DFT (PBEsol) predicts that MnN (space group I4/mmm) has a lattice constant a of 2.903 Å and a lattice constant c of 4.039 Å. Experimentally, it has a = 2.994, c = 4.175 Å (synchrotron powder X-ray diffraction).